First-principles data

According to PBE+D3(BJ), CsRbAuInCl6 [F-43m] has a formation energy of -1.36 eV per atom. At the PET-OMAD-S (machine-learned potential) level, tetragonal CuZr2 shows a formation energy of -0.14 eV per atom. Experiment gives it a formation enthalpy of -33 kJ/mol (by calorimetry). At the RPBE level, NbTaW2 [F-43m, cubic] (remark: doubtful: it includes the strain energy of another functional's geometry) shows a formation energy of -0.03 eV per atom. According to PBEsol, FeNi2Pt [R-3m, rhombohedral] has a formation energy of 0.00 eV per atom. According to r2SCAN+rVV10, ZrSe2 [I41/amd] (remark: doubtful: it includes the strain energy of another functional's geometry) has a formation energy of -1.42 eV per atom. According to optB88-vdW, In4PSb3 [Pmm2, orthorhombic] (remark: doubtful: it includes the strain energy of another functional's geometry) has a formation energy of -0.09 eV per atom. According to LDA, HfSe8Zr3 [Pm, monoclinic] (remark: doubtful: it includes the strain energy of another functional's geometry) has a formation energy of -1.32 eV per atom. According to LDA, I6NaPb2Rb [P4/mmm, tetragonal] has a formation energy of -1.06 eV per atom. According to MACE-MPA-0 (machine-learned potential), B4Co2NiPt [Pm, monoclinic] has a formation energy of -0.17 eV per atom. According to PET-OMat-S+D3(BJ) (machine-learned potential), sulphotsumoite (Bi3STe2) has a formation energy of -0.22 eV per atom. At the PET-OMat-S (machine-learned potential) level, Co7GeSi [P3m1, trigonal] shows a formation energy of -0.14 eV per atom. At the PBE level, AsBaNi2P [P4mm, tetragonal] shows a formation energy of -0.64 eV per atom.